Simulation summary

1. NbNi15Al4 (space group P4/mmm): r2SCAN meta-GGA volume 11.2 Å^3/atom
2. NiIrO4 (space group Cmmm): r2SCAN+U volume 10.4 Å^3/atom
3. Sb2Br9 (space group P-3m1): r2SCAN+rVV10 volume 40.1 Å^3/atom
4. Mn2SiO4 olivine: r2SCAN meta-GGA volume 11.5 Å^3/atom; vs lab value: volume = 11.62 Å³/atom (diffraction)
5. gamma-Na2BeF4 (space group Pnma): r2SCAN+rVV10 volume 12.1 Å^3/atom; vs lab value: volume = 12.49 Å³/atom (diffraction)
6. La3Cu2 (space group I4/mmm): r2SCAN meta-GGA volume 27.1 Å^3/atom
7. Zn2HfO4 (space group C2/m): r2SCAN0 volume 12.6 Å^3/atom
8. Sc2TlP (space group R-3m): HSE06 hybrid DFT volume 22.0 Å^3/atom
9. TlBS2 (space group R-3c): r2SCAN+rVV10 volume 24.0 Å^3/atom; vs lab value: TlBS2 (R-3m): volume = 20.49 Å³/atom (diffraction)
10. ordered Hg0.25Cd0.75S (space group P-43m): HSE06 hybrid DFT volume 25.6 Å^3/atom
11. Cr3Se8 (space group R-3): r2SCAN meta-GGA volume 20.9 Å^3/atom
12. Ti5Tc3 (space group P4/mmm): r2SCAN meta-GGA volume 15.6 Å^3/atom
13. MgV4O10 (space group P-1): HSE06 hybrid DFT volume 12.2 Å^3/atom
14. Ba4Co2O9 (space group P-3m1): r2SCAN meta-GGA volume 14.8 Å^3/atom
15. ScHfSn (space group P4/nmm): DFT (PBEsol) volume 22.6 Å^3/atom
16. Hf3C2O (space group C2/m): r2SCAN meta-GGA volume 12.3 Å^3/atom